Simulation summary

Rb3BN2 in C2/c was studied in r2SCAN, where its formation energy equals -0.49 eV/atom.

Within an optimally tuned hybrid with spin-orbit coupling, Rb2PtH3I3 in P31m is found to have a calculated electronic band gap of 5.18 eV.

Zr4PdP in P4/mcc was studied in r2SCAN, where its formation energy equals -0.79 eV/atom.

IrAl2Si in P-3m1 was studied in r2SCAN, where its ρ equals 7.73 g/cc, its atomisation energy per atom equals 5.29 eV/atom and its total density of states (TDOS) at E_F equals 0.079 per eV per atom.

Within r2SCAN, La3Mg2Be2Si4 in Pmmm is found to have a net spin moment of 0.00 μB per atom.

Ca3B2C4N4 in C2/m was studied in r2SCAN+rVV10, where its V/N equals 14.3 Å³/atom.

Within r2SCAN, Sr2MgO2Cl2 in I4/mmm is found to have a high-frequency dielectric constant ε_∞ (r2SCAN) of 3.27.

Within HSE06, ordered Sn0.5Ge0.5S in Pmn21 is found to have a calculated smallest direct gap of 1.80 eV.

Within r2SCAN+rVV10, NaBaLaCl6 in P3 is found to have a minimum optical vibrational frequency of 69 cm⁻¹ and a phonon ω_max of 244 cm⁻¹.

Within PBEsol, Ca2Cu2P2H in P-6m2 is found to have an electron-phonon-coupling-weighted log-average phonon energy of 26.1 meV and an electron–phonon coupling constant times mean square phonon energy of 693 meV².

Within r2SCAN+rVV10, Zn3F7 in Pmmm is found to have a formation energy of -2.28 eV/atom.

Within r2SCAN, NbP2O7 in P-1 (remark: the magnetic order is undecided) is found to have a net spin moment of 0.10 μB per atom.

Within r2SCAN, of the electrons alone, at long wavelengths, potassium tetrafluoroindate (KInF4) in Cmc21 is found to have an optical index n of 1.420 and a birefringence Δn of 0.011.

Within HSE06, niobium oxide diiodide (NbOI2) in C2 is found to have a calculated electronic band gap of 1.69 eV. As measured, NbOI2 (C2) has an optical gap of 1.74 eV (nanostructure, 100 nm, optical absorption).

Within r2SCAN+rVV10, InHfS2 in R-3m is found to have a formation energy of -1.28 eV/atom.

Li2Pd in I4/mcm was studied in r2SCAN, where its V/N equals 16.4 Å³/atom. Measurements on Li2Pd (P6/mmm) find a volume of 14.09 Å³/atom (diffraction).